Compound  Space group  System  Functional  Remark  Calculated band gap [eV]  experimental value
BaB6 (barium boride)  Pm-3m  on the r2SCAN structure  mBJ  -  0.18  -
Li2In2SiSe6  Cc  on the r2SCAN+rVV10 structure  QSGW with the vertex  -  3.23  band gap 2.54 eV (powder)
PbFeO(BO3)  Pnma  -  revPBE+D3  D3 may have made this false  0.47  -
CsCl-type CsBr  -  -  r²SCAN0  -  6.77  band gap 7.3 eV
1T-HfTe2  P-3m1  -  r²SCAN0  -  0.96  -
2H-ZnS  -  -  revTPSS  -  2.28  band gap 3.87 eV
calcite-type GaBO3  -  -  PBE0  -  7.01  -
tetragonal LaOCl  P4/nmm  on the r2SCAN structure  LC-ωPBE  -  10.99  -
ZrGeTe4  Cmc21  -  LAK  -  0.68  optical gap 0.5 eV (roughly, an indirect gap, at room temperature, from a Tauc plot, on bulk flakes)
Cs2Ba3(P2O7)2  P212121  on the r2SCAN structure  PBE0  -  7.35  -
Ba3InS4Cl  I4/mcm  on the r2SCAN+rVV10 structure  r²SCAN0  -  4.85  -
ScAlO3 perovskite  Pnma  -  vdW-DF-cx  -  4.66  -